{"compound": "O3-NaRhO2", "method": "DFT-PBEsol", "lattice constant a [Å]": 3.126, "lattice constant c [Å]": 15.28, "density [g/cm³]": 6.083, "mean distance to the nearest neighbour [Å]": 2.142, "shortest distance from Rh to its first shell of neighbours [Å]": 2.063, "longest distance from Rh to its first shell of neighbours [Å]": 2.063, "experiment": "a = 3.097, c = 15.527 Å (diffraction)"}
{"compound": "SrAg", "space_group": "P4/mmm, tetragonal", "method": "DFT-PBEsol", "volume [Å³ per atom]": 28, "experiment": "SrAg (Pnma): volume 31.59 Å³/atom (diffraction)"}
{"compound": "ScAl2N3", "space_group": "I-4m2", "system": "-1.5% uniaxial strain along [110]", "method": "SevenNet-0 (machine-learned potential)", "energy relative to the unstrained cell [meV/atom]": 0.923, "uniaxial stress, positive in tension [GPa]": -1.596}
{"compound": "InAl2N3", "space_group": "P3m1, trigonal", "method": "DFT-PBEsol", "elastic Debye temperature [K]": 607.8}
{"compound": "B2 RuAl", "space_group": "Pm-3m", "system": "-1% biaxial strain in the (001) plane", "method": "PET-OMAD-S (machine-learned potential)", "volume [Å³ per atom]": 13, "experiment": "unstrained RuAl (Pm-3m): volume 13.39 Å³/atom (diffraction)"}
{"compound": "rock-salt YN", "space_group": "Fm-3m", "method": "DFT-PBE", "volume [Å³ per atom]": 15, "experiment": "volume 14.50 Å³/atom (diffraction)"}
{"compound": "HfNbGe2", "space_group": "P4/mmm, tetragonal", "method": "DFT (r2SCAN)", "lowest optical phonon at the zone centre (negative if imaginary) [cm⁻¹]": 76.97, "resistivity from phonons at 300 K (in the basal plane) [μΩ cm]": 67.02, "resistivity from phonons at 300 K (along c) [μΩ cm]": 45.70, "electron-phonon coupling constant λ": 0.932, "electrons' mean free path at 300 K [nm]": 2.762}
{"compound": "CaPd2Si2", "space_group": "I4/mmm", "method": "PET-OMAD-S (machine-learned potential)", "volume [Å³ per atom]": 17}